[DFT (r2SCAN)] Ba2NiTe4O10Cl2 (P-1, #2), As_O (site 5 of 5), 1 in 20: calculated maximum gap around the Fermi energy = 1.341 eV, calculated E_gap (HOMO-LUMO) = 1.341 eV
[BEEF-vdW] lead metastannate (R-3, #148), Bi_Sn, 1 in 8: calculated maximum gap around the Fermi energy = 1.652 eV, calculated E_gap (HOMO-LUMO) = 0.238 eV; vs expt.: undoped PbSnO3 (Fd-3m): band gap 2.8 eV (powder, UV-vis diffuse reflectance)
[hybrid DFT (HSE06)] Ca4NBiSe (Cmcm, #63), H_i^{×}, 28-atom cell: calculated maximum gap around the Fermi energy = 1.554 eV, calculated E_gap (HOMO-LUMO) = 0.000 eV
[WC] BeCd3Se4 (P-43m): calculated maximum gap around the Fermi energy = 1.017 eV, calculated E_gap (HOMO-LUMO) = 1.017 eV
[hybrid DFT (HSE06)] InAl4N2P3 (R3m): calculated maximum gap around the Fermi energy = 0.605 eV, calculated E_gap (HOMO-LUMO) = 0.605 eV
[r²SCAN0] orthorhombic germanium monoselenide: calculated maximum gap around the Fermi energy = 2.250 eV, calculated E_gap (HOMO-LUMO) = 2.250 eV; vs expt.: band gap 1.0 eV (single crystal, optical absorption)
[DFT-PBEsol] Cd8SeTe7 (P3m1), P substituting for Se, 1 in 4: calculated maximum gap around the Fermi energy = 0.571 eV, calculated E_gap (HOMO-LUMO) = 0.000 eV
[TASK] HfSn2GeO8 (Immm, #71), Ge_Sn^{×}, 24-atom cell: calculated maximum gap around the Fermi energy = 2.825 eV, calculated E_gap (HOMO-LUMO) = 2.825 eV
[mBEEF] silver(I) carbonate (P-6, #174), Si_C (site 1 of 3), 1 in 6: calculated maximum gap around the Fermi energy = 0.572 eV, calculated E_gap (HOMO-LUMO) = 0.572 eV; vs expt.: undoped Ag2CO3 (monoclinic, P21/m): band gap 2.5 eV
[hybrid DFT (HSE06)] chalcopyrite CuBSe2, Na_Cu, 1 in 8: calculated maximum gap around the Fermi energy = 2.416 eV, calculated E_gap (HOMO-LUMO) = 2.416 eV
[BEEF-vdW] ordered Mg0.25Cd0.5Zn0.25Se (Pm, #6): calculated maximum gap around the Fermi energy = 1.163 eV, calculated E_gap (HOMO-LUMO) = 1.163 eV
[DFT (r2SCAN)] ordered Ge0.75Si0.25 (P2_1/m, #11), Al_Ge (site 1 of 3), 1 in 48: calculated maximum gap around the Fermi energy = 0.283 eV, calculated E_gap (HOMO-LUMO) = 0.000 eV